First-principles data

| formula | space group | system | functional | remark | result | measured |
|---|---|---|---|---|---|---|
| rhombohedral YScB₂O₆ | #148 | +3% (0001) biaxial strain | r²SCAN | - | CBM effective mass 1.57 m_e | - |
| tetragonal MgPbO₂ | #129 | uniaxial strain ∥ [001]: -1.6% | PBEsol | - | strain-induced change in total energy 0.625 meV atom⁻¹; uniaxial stress (tension positive) -0.401 GPa | - |
| LiNbSO | Pmm2 | - | PBE | - | cell volume per atom 15.4 Å3/atom | - |
| orthorhombic Sb₂WO₆ | #41 | +2% (010) biaxial strain | PBEsol | - | cell volume per atom 13.6 Å3/atom | unstrained Sb2WO6 (P-1): volume 14.04 Å³/atom (295 K, diffraction) |
| orthorhombic CoAg₂Cu | #25 | under 9 GPa | LDA | - | cell volume per atom 13.0 Å3/atom | - |
| Sn2HfS6 | P-3m1 | -1% biaxial strain in the (0001) plane | r²SCAN+D3(BJ) | - | cell volume per atom 22.4 Å3/atom | - |
| monoclinic FeCo₄ | #12 | uniaxial strain ∥ [100]: +1% | PBEsol | - | cell volume per atom 10.6 Å3/atom | - |
| tetragonal K₃Cl₂Br | #139 | - | PBE | - | E_form -1.93 eV/atom | - |
| tetragonal KCeIrO₄ | #107 | - | r²SCAN | doubtful: it includes the strain energy of another functional's geometry | E_form -2.08 eV/atom | - |
| orthorhombic TiAl (titanium aluminide) | #63 | - | r²SCAN | - | ρ 3.804 g/cm^3; mean nearest-neighbor separation 2.645 Å; a 3.007 Å; lattice constant b 10.43 Å; c 4.169 Å; ⟨d_NN⟩ (Ti site, 13-fold coordination) 2.920 Å | TiAl (γ, P4/mmm): density 3.83 g/cm³ |
| Sn2Si4C5Ge | P3m1 | - | r²SCAN | - | cell volume per atom 13.7 Å3/atom | - |
| trigonal ZnSiN₂ (zinc silicon nitride) | #156 | +2% (112̄0) biaxial strain | PET-MAD-S 1.6 (machine-learned potential) | - | minimum optical phonon frequency ω_min at the Γ point (imaginary modes negative) 178.5 cm⁻¹ | - |
| orthorhombic Ru₃Mo₂NiCu₂ | #21 | - | PET-OMat-S (machine-learned potential) | - | bulk elastic modulus 234 GPa | - |
| orthorhombic BaPb₂Zr₃O₉ | #38 | uniaxial strain ∥ [100]: +2% | PBEsol | - | cell volume per atom 14.7 Å3/atom | - |
| TaTi2ReS8 | P2/m | - | r²SCAN | - | N(E) within ~0.4 eV of E_F 0.464 states/eV per atom | - |
| cubic Mn₃SnN | #221 | cell parameters taken from Mn₃GaN | PBEsol | - | net spin moment 0.43 μB per atom | unstrained Mn3SnN (perovskite, Pm-3m): saturation moment per atom 0.396 μB (ferromagnetic, per Mn atom) |
| trigonal GaAl₂As₃ | #156 | -1.2% (0001) biaxial strain | r²SCAN | - | minimum optical phonon frequency ω_min at the Γ point (imaginary modes negative) 63.58 cm⁻¹ | - |
| KNaH2 | P4/mmm | +3% shear strain between [110] and [001] | BLYP+D3(BJ) | without LO-TO splitting | highest phonon wavenumber at q = 0 (without LO–TO splitting) 914 cm⁻¹ | - |
| tetragonal NbCo₂Ga | #123 | - | PET-OMat-S (machine-learned potential) | - | isotropic shear modulus μ (Hill approximation) 73.20 GPa; Hill Young's modulus E_H 194.1 GPa; stiffness matrix element C11 266.0 GPa; stiffness matrix element C12 139.5 GPa; stiffness matrix element C13 152.2 GPa; stiffness matrix element C33 248.7 GPa | - |
| Mn2FePtNi4 | Pmm2 | -3% biaxial strain in the (010) plane | PBEsol | - | a 3.467 Å; lattice constant b 3.707 Å; c 6.941 Å; ρ 11.09 g/cm^3; mean nearest-neighbor separation 2.426 Å; distance from iron to the closest atom in its first coordination shell 2.403 Å | - |
| Mo2SSe3 | - | sheet, -1.5% uniaxial strain along a shortest lattice vector | HSE06@PBE | doubtful | IP 5.36 eV | - |
| trigonal MoSSe | #156 | - | HSE06@PBE | - | calculated direct gap E_g,dir 1.121 eV | - |
| trigonal Sc₃C₂F | #164 | - | r²SCAN | without LO-TO splitting | highest phonon wavenumber at q = 0 (without LO–TO splitting) 654 cm⁻¹ | - |
| tetragonal V₁₃Co₃ | #123 | - | MACE-MPA-0 (machine-learned potential) | - | minimum optical phonon frequency ω_min at the Γ point (imaginary modes negative) 122.3 cm⁻¹ | - |
| alpha-silicon nitride | #159 | uniaxial strain ∥ [11̄00]: -3% | PBEsol | - | cell volume per atom 10.4 Å3/atom | unstrained Si3N4 (P31c): volume 10.49 Å³/atom (diffraction) |
| monoclinic TiMo₃Ge₈ | #6 | uniaxial strain ∥ [100]: -2% | PBEsol | - | a 6.243 Å; lattice constant b 3.441 Å; c 8.673 Å; ρ 8.171 g/cm^3; mean nearest-neighbor separation 2.579 Å; distance from molybdenum to the closest atom in its first coordination shell 2.553 Å | - |
| MoSe₂ (molybdenum diselenide) | - | nanosheet | RPBE | - | IP 5.24 eV | - |
| cubic ScNiBi | #216 | cell parameters taken from ScNiSb | WC | - | calculated direct gap E_g,dir 1.258 eV | - |
| double perovskite Ba₂ZnMoO₆ | - | -2.25% (001) biaxial strain | PBEsol | doubtful | direction-averaged hole mass m_h (harmonic mean) 0.721 m_e | - |
| Eu2RhIn6Pb2 | P4/mmm | - | PBE+U | - | a 4.736 Å; c 13.11 Å | - |
| rhombohedral ordered Hf₀.₇₅Ti₀.₂₅N | #166 | +1% (0001) biaxial strain | r²SCAN | - | N(E) within ~0.2 eV of E_F 0.314 states/eV per atom; strain-induced change in total energy 3.211 meV atom⁻¹; average of the two in-plane principal stresses (tension taken as positive) 4.806 GPa | - |
| tetragonal Li₂BC₂ | #139 | cell parameters taken from Ga₂BC₂ | r²SCAN+SOC | - | N(E) within ~0.2 eV of E_F 0.444 states/eV per atom | - |